DFT results

PET-OMAD-S (machine-learned potential) predicts that potassium calcium fluoride fluoroperovskite (space group #221) has a volume of 17.1 Å3/atom. DFT-PBEsol predicts that trigonal In2PAs (space group #156) has a minimum optical phonon frequency ω_min at the Γ point (imaginary modes negative) of 36.59 cm-1. DFT-r2SCAN gives HfTiZr2O8 (space group P-1) a distance from O to its farthest first-shell neighbor of 2.123 angstrom. vdW-DF predicts that rhombohedral CoNi2Pd2 (space group #160) (remark: doubtful: it includes the strain energy of another functional's geometry) has a formation energy per atom of 0.14 eV/atom. r2SCAN+SOC predicts that Nb2CAl MAX phase has a volume of 14.5 Å3/atom. When Mo2N (I41/amd) is measured, the volume is 11.76 Å³/atom (diffraction). MACE-MPA-0 (machine-learned potential) gives rhombohedral dimolybdenum nitride (Mo2N) (space group #166) a volume of 11.9 Å3/atom. DFT-PBE gives cubic yttrium platinum antimonide (YPtSb) (space group #216) (ε_biax = -2% in the (001) plane) (remark: without LO-TO splitting) a highest-frequency Γ mode without LO–TO splitting of 188 cm-1. DFT-PBE gives trigonal Sn2CGe (space group #156) (+2% [0001] uniaxial strain) a volume of 23.0 Å3/atom. WC gives Hf3Zr (space group Pmm2) (+2.4% biaxial strain in the (010) plane, other dimensions held) an electronic DOS in a window of about ±0.2 eV centered on the Fermi energy of 0.837 states/eV per atom and a mean Fermi velocity ⟨v_F⟩ of 3.361 10⁵ m/s. GFN1-xTB (tight binding) gives monoclinic ZrTi3N4 (space group #12) (+1.5% [001] uniaxial strain) a strain energy of 1.945 meV atom⁻¹ and a uniaxial stress (+ tensile, − compressive) of 4.327 GPa. RPBE+D3 predicts that hexagonal InGaTe2 (space group #187) (remark: doubtful: it includes the strain energy of another functional's geometry) has a formation energy per atom of -0.38 eV/atom. DFT-PBE predicts that rhombohedral lead titanate (PbTiO3) (space group #160) has a hole conductivity effective mass (directional harmonic mean) of 0.581 mₑ. DFT (LDA) gives trigonal Ga4Se3S (space group #156) a theoretical minimum direct band gap of 0.773 eV. DFT-PBE predicts that monoclinic GaCu2InO4 (space group #10) has a mass density of 6.079 g/cm^3, a mean nearest-neighbor separation of 1.920 angstrom, a lattice constant a of 5.547 angstrom, a cell parameter along the b axis of 3.189 angstrom, a lattice parameter c of 6.100 angstrom and a lattice angle β of the conventional cell of 108.1 deg. SevenNet-0 (machine-learned potential) gives monoclinic ScCu2InO4 (space group #12) a minimum optical phonon frequency ω_min at the Γ point (imaginary modes negative) of 59.32 cm-1. DFT-PBE gives tetragonal Hf3TiO8 (space group #115) a volume of 11.0 Å3/atom. DFT-PBE gives tetragonal LaSi2TaO8 (space group #119) (remark: doubtful) an electron effective mass of 2.30 mₑ. In experiments on Au (Fm-3m), the band gap is 0 eV (a metal, no gap). revPBE gives bcc gold a theoretical bandgap energy of 0.00 eV. revTPSS gives tetragonal BAlN2 (space group #115) (remark: doubtful) a hole conductivity effective mass (directional harmonic mean) of 0.694 mₑ. DFT-PBEsol gives a two-dimensional crystal of titanium nitride iodide (TiNI) (uniaxial strain of +2% parallel to the shortest primitive vector) an electron work function of 5.52 eV. DFT-PBE predicts that monoclinic HgZn2O3 (space group #8) has a formation energy per atom of -0.99 eV/atom. DFT-PBE gives tetragonal silver indium sulfide (AgInS2) (space group #115) (remark: doubtful: it relaxed to a cell whose proportions differ from the given one's by over 8%) an E − E(I-42d ordering) of 9.941 meV atom⁻¹. DFT-r2SCAN gives CsCl-type LiAu (space group Pm-3m) an electronic DOS in a window of about ±0.2 eV centered on the Fermi energy of 0.222 states/eV per atom and a mean Fermi velocity ⟨v_F⟩ of 11.83 10⁵ m/s. MS2 predicts that W2Ta (space group Fmmm) (remark: doubtful: it includes the strain energy of another functional's geometry) has a formation energy per atom of -0.06 eV/atom. When Bi (R-3m) is measured, the volume is 35.38 Å³/atom (diffraction). DFT-PBE gives Bi (space group Fm-3m) a volume of 31.8 Å3/atom. DFT-r2SCAN gives hexagonal SrMg3 (space group #194) (ε_biax = +2.25% in the (0001) plane) an electronic DOS in a window of about ±0.2 eV centered on the Fermi energy of 0.632 states/eV per atom and an average in-plane normal stress (+ tensile, − compressive) of 0.877 GPa. rigid-ion Morse (force field) predicts that ilmenite-type zinc metastannate (ε_biax = +3% in the (0001) plane) has a volume of 11.7 Å3/atom. PBE+D3(BJ) gives In8Te2Se3S3 (space group P3m1) a minimum optical phonon frequency ω_min at the Γ point (imaginary modes negative) of 13.46 cm-1. PET-OMat-S (machine-learned potential) gives monoclinic PtGe3SeSTe2 (space group #6) a minimum optical phonon frequency ω_min at the Γ point (imaginary modes negative) of 16.75 cm-1. DFT-PBE predicts that orthorhombic BC2As (space group #25) (ε_biax = +2% in the (100) plane) has an electronic DOS in a window of about ±0.2 eV centered on the Fermi energy of 0.025 states/eV per atom. DFT-PBEsol gives PbSrHf2O6 (space group P4mm) (remark: doubtful) a hole conductivity effective mass (directional harmonic mean) of 1.903 mₑ. DFT-PBE predicts that trigonal Ti2NbN3 (space group #164) has a formation energy per atom of -1.50 eV/atom.